Computed values

r2SCAN gives NbBO4 [I4_1/a, no. 88] a bulk modulus of 298 GPa.

r2SCAN predicts that Cu3O4 [I4_1/a, no. 88] has a density of 6.20 g/cm³, an energy above competing phases of 56 meV/atom and a cohesive energy of 3.90 eV/atom.

r²SCAN+rVV10 predicts that Bi2NiS5 [P-1] has a density of 5.87 g/cm³, an energy above competing phases of 80 meV/atom, a cohesive energy of 3.55 eV/atom and a states at Fermi level of 0.08 per eV per atom.

r2SCAN gives a (001) slab of Cs4CuAu3Ge4S16 [Cmmm, no. 65] (remark: may be polar) a surface energy of 0.31 J/m2.

Measurements on TlSbS2 (weissbergite, P-1) find a density of 5.79 g/cm³. r²SCAN+rVV10 gives TlSbS2 [R-3m, no. 166] a density of 6.36 g/cm³ and a cohesive energy of 3.20 eV/atom.

r²SCAN+rVV10 gives Si2Se3 [R-3c, no. 167] a calculated least direct gap of 2.56 eV.

r2SCAN gives Nb5Ru4B [Pm, no. 6] an energy of formation of -0.38 eV/atom.

r2SCAN predicts that NbMo3N4 [P6_3mc, no. 186] has a density of 8.86 g/cm³, an energy above competing phases of 75 meV/atom, a cohesive energy of 5.98 eV/atom and a states at Fermi level of 0.56 per eV per atom.

In experiments on CrB4 (Immm), the volume is 7.45 Å³/atom (diffraction). the RPA on the volume (on r²SCAN's orbitals) gives CrB4 [Pnnm] a volume by the RPA of 7.39 Å³ per atom.

r2SCAN predicts that ZrTi5C3 [C2/m, no. 12] has a shear modulus of 106 GPa and a Young's modulus of 267 GPa.

r2SCAN gives ZrB8 [P-3m1, no. 164] a volume of 8.8 Å³/atom.

r²SCAN+U predicts that Ba8V7O22 [C2/m, no. 12] has an energy of formation of -2.96 eV/atom.

In experiments on Fe2TiO5 (Cmcm), the band gap is 2.18 eV. r²SCAN+U predicts that Fe2TiO5 [C2, no. 5] has a calculated band gap of 2.41 eV.

HSE06 gives Tl2CuFeGa2Te6 [P-4m2, no. 115] a calculated least direct gap of 0.57 eV.

PBEsol predicts that the (120) surface of Nb5As4 [I4/m] has a surface energy of 1.35 J/m2.

r²SCAN+U+rVV10 gives Cr7SbO12 [R-3] a net moment of 0.00 μB/atom.

r²SCAN+rVV10 predicts that Ti6W7S26 [Cm, no. 8] (spin-restricted) has a density of 5.49 g/cm³, a cohesive energy of 5.47 eV/atom and a states at Fermi level of 0.132 per eV per atom.

PBEsol+DMFT at 600 K with a fixed double counting, paramagnetic gives TiV4CrGa2 [P4_2/mcm, no. 132] (double counting: fixed, bands: pbesol, kelvin: 600) a paramagnet's gap by DMFT of 0.0 eV, a mass enhancement by DMFT of 1.50, an electronic heat capacity coefficient γ by DMFT, per formula unit of 48.8 mJ/(mol K²), a paramagnet's largest lasting local moment along one axis by DMFT of 1.03 μB and a largest instantaneous local moment along one axis by DMFT of 2.35 μB.

r²SCAN+rVV10 gives CoPt2IrTe6 [P-1] an energy of formation of -0.24 eV/atom.

Experiment gives V2O5 (Pmmn) a cohesive energy of 5.6292 eV per atom (0 K). Experiment gives V2O5 (orthorhombic, Pmmn) a density of 3.36 g/cm³. r2SCAN predicts that B-V2O5 has a density of 4.23 g/cm³, an energy above competing phases of 49 meV/atom and a cohesive energy of 5.79 eV/atom.

r2SCAN predicts that HfZn3 [Cmcm, no. 63] has a bulk modulus of 115 GPa.

r²SCAN+rVV10 predicts that Cu4In3Al3Te11 [C222_1, no. 20] (spin-restricted) has a volume of 29.5 Å³/atom.

PBEsol gives ThFeC [P4_2/mmc, no. 131] a density of 10.14 g/cm³, an energy above competing phases of 33 meV/atom and a states at Fermi level of 0.47 per eV per atom.

r²SCAN+rVV10 gives TiWO5 [P2_12_12_1, no. 19] a density of 6.62 g/cm³, an energy above competing phases of 22 meV/atom and a cohesive energy of 6.70 eV/atom.

r²SCAN+U predicts that NiCo2F8 [P1] has an energy of formation of -2.14 eV/atom.

r2SCAN gives Ag2HfSiO5 [P2_1/c, no. 14] a density of 7.05 g/cm³, an energy above competing phases of 97 meV/atom and a cohesive energy of 5.69 eV/atom.

r2SCAN predicts that ScIn5O4 [P-3m1, no. 164] has a density of 6.47 g/cm³, an energy above competing phases of 132 meV/atom, a cohesive energy of 4.34 eV/atom and a states at Fermi level of 0.19 per eV per atom.

r2SCAN predicts that La3Ni [Cmcm, no. 63] (remark: the magnetic order is undecided) has a net moment of 0.10 μB/atom.

rev-vdW-DF2 gives Na2Sn2Se3 [Cc] a calculated band gap of 1.31 eV.

r2SCAN predicts that CeV3O9 [P-1, no. 2] has a density of 4.33 g/cm³, an energy above competing phases of 53 meV/atom and a cohesive energy of 6.13 eV/atom.

PBEsol+DMFT at 600 K gives Li5Mn7O16 [P2/m, no. 10] (double counting: following, bands: pbesol, kelvin: 600) a magnetic ions' share of the states at the poorer edge of the gap by DMFT, taken as 0 if there is no gap or a wide band sets it of 8 %.

a photovoltaic cell's simulation (drift-diffusion, with G0W0's gap and AMSET on r²SCAN's bands) gives Na3GaAs2 [Ibam, no. 72] (light: sun, lifetime: 1, gap: G0W0, bands: semilocal) a cell efficiency in sunlight of 15.2 %, an open-circuit voltage in sunlight of 0.91 V, a short-circuit current per watt in sunlight of 213 mA/W and a fill factor in sunlight of 78 %.